Simulation summary

Calculations on the neutral Vac_{Lu} defect in rhombohedral CLaLuO in #160 (28-atom cell) with PBEsol yield a mean outward relaxation of the nearest neighbours around the defect of 0.364 Å and a largest displacement of a host atom of 0.430 Å.
Calculations on the neutral N_{C} defect in rhombohedral CNTi₂ in #166 (28-atom cell) with PBE yield a density of states within about 0.4 eV of the Fermi energy of 0.337 states/eV per atom.
Calculations on cubic GePb in #216 with PBE yield a cell volume per atom of 33.2 Å³ per atom.
With r²SCAN, we obtain for hexagonal Ag₃Pd(112̄0) in #187 (8.4 Å film) an E_vac − EF of 4.26 eV.
Calculations on a 2D slab of rhombohedral PtTe in #166 (3 layers) with rev-vdW-DF2 yield a density of states within about 0.2 eV of the Fermi energy of 0.485 states/eV per atom.
With r²SCAN, we obtain for tetragonal O₆SnSr₂Ti(100) in #87 (8.4 Å film) an IP of 6.45 eV.
With PBE, we obtain for a neutral Ca vacancy in Ca2Pt3O8 in R-3m (26-atom cell) (remark: doubtful) a cell spin magnetic moment of 0.001 Bohr magnetons.
With rev-vdW-DF2, we obtain for the B_{Si} defect (site 4 of 5) in trigonal Ge₇Si₅ in #156 (1 in 15) (remark: doubtful: it includes the strain energy of another functional's geometry) an energy of substitution of 0.82 eV.
Calculations on rhombohedral PbS₂Sn in #166 with PBEsol yield a calculated HOMO-LUMO energy gap ΔEHL of 0.106 eV.
With vdW-DF-cx, we obtain for trigonal Al₃As₂P(112̄0) in #156 (5.9 Å film) an IP of 5.30 eV.
Calculations on hexagonal BiClTe in #186 with SevenNet-0+D3(BJ) (machine-learned potential) yield a cell volume per atom of 32.5 Å³ per atom.
With PBE+D4, we obtain for monoclinic Bi₂Se₂Te in #12 a cell volume per atom of 30.3 Å³ per atom. In the lab, Bi2Se2Te (R-3m) shows a volume of 29.43 Å³/atom (diffraction).
Calculations on the Y_{La} defect in rhombohedral AlLaO₃ in #167 (1 in 8) with PBEsol yield an energy of substitution of 0.30 eV.
Calculations on rhombohedral AlMgO₄Sc in #160 (under +0.5% of biaxial strain in the (0001) plane (on the ordered crystal's own axes)) with PBE0 yield a calculated widest DOS gap near the Fermi level EF of 6.585 eV and a calculated HOMO-LUMO energy gap ΔEHL of 6.585 eV.
Calculations on trigonal GaIn₂P₃(112̄0) in #156 (8.1 Å film) with HSE06@PBE yield a calculated E_gap of 1.96 eV.
With rSCAN, we obtain for the (10-10) surface of wurtzite GaP in P63mc (6.6 Å film) an electron affinity χ of 3.85 eV. As measured, GaP (cubic, F-43m) has an electron affinity of 4 eV.
Calculations on the Al_{Zn} defect in monoclinic Mg₅O₆Zn in #10 (1 in 4) with PBE yield an energy of substitution of -0.99 eV.
Calculations on monoclinic Al₃GaO₆ in #8 with PET-OMAD-S+D3(BJ) (machine-learned potential) yield a cell volume per atom of 9.5 Å³ per atom.
Calculations on the neutral Ga_{Al} defect (site 1 of 5) in monoclinic Al₅GaN₆ in #8 (36-atom cell, from the pure elements) with LDA yield a formation enthalpy of 1.90 eV.
Calculations on monoclinic Al₃GaN₆Sc₂ in #12 with PBE+D2 (remark: doubtful: it includes the strain energy of another functional's geometry) yield a ΔEf of -1.30 eV/atom.
With r²SCAN, we obtain for rhombohedral AsGa₂N(112̄0) in #160 (5.4 Å film) (remark: doubtful: it includes the strain energy of another functional's geometry) a specific surface energy of 0.54 J/m^2.
Calculations on the neutral Cᵢ defect in tetragonal C₂GeSi₂Sn in #119 (54-atom cell) with PBEsol yield a largest displacement of a host atom of 1.101 Å.
Calculations on the neutral Fe_{Cu} defect (next to 4 S) in trigonal Cu₂FeSSe₂ in #156 (36-atom cell) with PBEsol yield a density of states within about 0.4 eV of the Fermi energy of 0.509 states/eV per atom, a spin polarization near EF of -11.92 %, a cell spin magnetic moment of 14.41 Bohr magnetons and a highest spin moment of any atom of 2.666 Bohr magnetons.
Calculations on monoclinic Li₂O₃V(010) in #9 (4.2 Å film) with r²SCAN yield an electron affinity χ of 2.64 eV.
With PBEsol, we obtain for the neutral Vac_{C} defect (next to 2 Hf and 4 Ti) in tetragonal CHfNTi in #119 (32-atom cell) a density of states within about 0.4 eV of the Fermi energy of 0.300 states/eV per atom.
With LDA, we obtain for cubic Ag₄Br₃Cl in #221 a cell volume per atom of 21.6 Å³ per atom.
With PBEsol, we obtain for trigonal In₄Li₅(101̄0) in #164 (8.2 Å film) (remark: doubtful: the cells may differ in a second way, such as a distortion that only some of them made, so their differences needn't come from the stated change) an E_vac − EF of 3.03 eV.
With vdW-DF2, we obtain for the (11-20) surface of B2NP in R3m (5.8 Å film) (remark: doubtful: it includes the strain energy of another functional's geometry) a specific surface energy of -0.28 J/m^2.
Calculations on a film, in (0001) orientation, of Co₃Ta (about 10 Å thick) with PBE yield a magnetic moment of 0.54 μB/atom.
With r²SCAN, we obtain for orthorhombic MgS₅Zn₄(100) in #44 (7.6 Å film) a specific surface energy of 0.56 J/m^2.
Calculations on tetragonal KLiTe in #129 (under -1% of biaxial strain in the (001) plane) with PBEsol yield a calculated widest DOS gap near the Fermi level EF of 2.333 eV and a calculated HOMO-LUMO energy gap ΔEHL of 2.333 eV.
With r²SCAN, we obtain for trigonal Al₂Cu(101̄0) in #164 (9.8 Å film) (remark: doubtful: it includes the strain energy of another functional's geometry) a specific surface energy of 1.20 J/m^2.